At the MACE-MPA-0 (machine-learned potential) level, Ti4Ni4GeSi3 (Pm, #6) (at 4 GPa) shows a volume of 13 Å³/atom. At the revTPSS level, HfO2 (Pca2_1, #29) shows a volume of 11 Å³/atom. Experiment gives HfO2 (P21/c) a volume of 11.53 Å³/atom (diffraction). According to hybrid DFT (HSE06), Cd2SSe (P-4m2) has a calculated smallest direct gap of 1.676 eV. At the DFT (PBEsol) level, CaHfAl5Sb5 (Cm, #8) (+1% biaxial strain in the (010) plane) shows a density of states within about 0.4 eV of the Fermi level of 0.433 states/eV per atom, an energy relative to the unstrained cell of 0.876 meV/atom and a mean in-plane stress, positive in tension of 0.716 GPa. At the DFT (PBEsol) level, InAlO3 (R3m, #160) shows a mean electron effective mass of 0.25 m_e. According to DFT (LDA), Hg2STe (P-4m2, #115) has a bulk modulus of 54 GPa. At the PET-OMAD-S (machine-learned potential) level, Ba2Hf2P3Cl3 (P-6m2, #187) shows a lowest optical phonon at the zone centre (negative if imaginary) of 11.78 cm⁻¹. According to GW (G0W0 from PBEsol), B1 MgO has a calculated smallest direct gap of 7.242 eV. When it is measured, the band gap is 7.77 eV (reflectance).